Simulation summary

When mercuric fluoride (Fm-3m) is calculated with HSE06, the calculated band gap Eg is 2.90 eV.
We ran r2SCAN+rVV10 on BaSrPt2 (Pmmn) and found that its calculated band gap Eg is 0.00 eV.
When the La-Cu-Bi compound LaCuBi2 (Cmcm) is calculated with r²SCAN, the calculated band gap Eg is 0.00 eV.
We ran PBEsol on K2Li3InS4 (potassium lithium indium sulfide) (P4_222) and found that its calculated band gap Eg is 2.55 eV.
We ran r²SCAN on Li2MgO2 (lithium magnesium oxide) (P-3m1) and found that its calculated band gap Eg is 5.91 eV.
When silver bismuth tetraiodide (P2/m) is calculated with HSE06, the calculated band gap Eg is 1.86 eV. Measurements on AgBiI4 (rudorffite, hexagonal setting, R-3m) find a band gap of 1.72 eV (powder, UV-vis diffuse reflectance).
When iron ditelluride (Pa-3) is calculated with HSE06, the calculated band gap Eg is 0.00 eV. Experiment gives FeTe2 (Pnnm) a band gap of 0.92 eV (thermal gap).
When SnGeO2 (P-1) is calculated with HSE06, the calculated band gap Eg is 2.18 eV.
When sodium hydride (P6_3/mmc) is calculated with r²SCAN, the calculated band gap Eg is 4.17 eV.
We ran r²SCAN on ReOsAl3Si (rhenium osmium aluminum silicide) (Amm2) and found that its calculated band gap Eg is 0.35 eV.
When Li3AgTe2 (lithium silver telluride) (I-42d) is calculated with HSE06, the calculated band gap Eg is 2.70 eV.
We ran DD-RSH-CAM on Na3CH2Cl3 (Cmme) and found that its calculated band gap Eg is 9.04 eV.
When the Mo-Sn compound Mo5Sn (P4/nmm) is calculated with r²SCAN, the calculated band gap Eg is 0.00 eV.
We ran HSE06 on KIrTe2 (potassium iridium telluride) (R-3m) and found that its calculated band gap Eg is 1.58 eV.
When hardystonite (ZnCa2Si2O7) is calculated with r2SCAN+rVV10, the calculated band gap Eg is 4.68 eV.
We ran r²SCAN on LiAgO (I4/mmm) and found that its calculated band gap Eg is 1.49 eV.
When Li2CaO2 (lithium calcium oxide) (P-3m1) is calculated with an optimally tuned hybrid, the calculated band gap Eg is 7.80 eV.
We ran rev-vdW-DF2 on TiTeS (P3m1) and found that its calculated band gap Eg is 0.00 eV.
We ran HSE06 on GeO (P21/c) and found that its calculated band gap Eg is 2.53 eV.
When ThIr3B2 (thorium iridium boride) (P6/mmm) is calculated with PBE, the calculated band gap Eg is 0.00 eV. As measured, it has a band gap of 0 eV (hP6 (CaCu5 type), a metal, no gap).
When Ca3Mg5Cu2P6 (P3m1) is calculated with HSE06, the calculated band gap Eg is 1.03 eV.
When ThOI2 (C2/m) is calculated with HSE06, the calculated band gap Eg is 3.34 eV.
We ran r²SCAN on Sc2Co3Si5 (scandium cobalt silicide) (C2/c) and found that its calculated band gap Eg is 0.00 eV.
When PbLiIO6 (P312) is calculated with HSE06, the calculated band gap Eg is 3.03 eV.